DFT results

We ran hybrid DFT (HSE06) on K2PdAs2 (Cmcm) and found that its theoretical E$_{g}$^dir is 1.60 eV.
When α-SrCr$_{2}$O$_{4}$ is calculated with DFT (r2SCAN), the density ρ is 4.86 g/cm^3, the energy relative to the most stable decomposition products is -77 meV/atom and the atomization energy per atom is 5.56 eV/atom.
When NaH$_{3}$F$_{4}$ (#148) is calculated with r2SCAN+rVV10, the volume is 9.8 Å³/atom.
We ran DFT (r2SCAN) on YNi$_{2}$ZnAl$_{6}$ (#191) and found that its magnetic moment per atom is 0.00 μB/atom.
We ran r2SCAN+rVV10 on Ta$_{5}$VS$_{4}$ (#39) and found that its density ρ is 10.06 g/cm^3, its energy relative to the most stable decomposition products is 92 meV/atom, its atomization energy per atom is 6.74 eV/atom and its electronic DOS g(E$_{F}$) is 0.09 per eV per atom.
When ZrNi$_{3}$H$_{4}$ (#186) is calculated with DFT (r2SCAN), the E$_{form}$ is -0.24 eV/atom.
When Co$_{3}$Ni (#59) is calculated with DFT (r2SCAN), the volume is 10.6 Å³/atom.
When Na$_{2}$MnCl$_{4}$ (#55) is calculated with r2SCAN+U, the volume is 22.6 Å³/atom. Experiment gives it a volume of 22.66 Å³/atom (diffraction).
We ran DFT (r2SCAN) on GdGa$_{2}$ (#141) and found that its magnetic moment per atom is 0.00 μB/atom.
We ran r2SCAN+rVV10 on RbF·2H$_{2}$O (#140) and found that its theoretical electronic band gap is 6.05 eV.
When MnP-type FeP (spin-unpolarized) is calculated with DFT (r2SCAN), the theoretical electronic band gap is 0.00 eV.
When MnTeO4 (Cm) is calculated with DFT (r2SCAN), the magnetic moment per atom is 0.74 μB/atom.
We ran DFT (r2SCAN) on Mg$_{3}$Fe$_{9}$Cr$_{4}$O$_{24}$ (#1) (remark: the magnetic order is undecided) and found that its largest local moment is 3.82 μ_B, its magnetization is 0.33 T and its magnetic energy difference ΔE = E$_{other}$ − E$_{FM}$ (lowest-energy other order) is -168 meV per magnetic atom.
We ran DFT-PBEsol on PaOs2Si2 (I4/mmm) and found that its volume is 16.4 Å³/atom.
We ran DFT (r2SCAN) on Li$_{5}$Cr$_{2}$RuO$_{8}$ (#5) and found that its degree of spin polarisation of a current flowing in the best direction is 0.0 %, its maximal altermagnetic spin-splitting energy is 0.00 eV, its mean altermagnetic band splitting is 0.000 eV and its altermagnetic (AM) stabilisation energy ΔE = min(E$_{non}$-AM) − min(E$_{AM}$) is -4.1 meV per magnetic atom.
When MnB (Pm-3m) is calculated with DFT-PBE, the density ρ is 6.76 g/cm^3, the energy relative to the most stable decomposition products is 468 meV/atom, the atomization energy per atom is 5.10 eV/atom and the electronic DOS g(E$_{F}$) is 0.78 per eV per atom. In experiments on MnB (orthorhombic, Pnma), the density is 6.45 g/cm³ (298 K).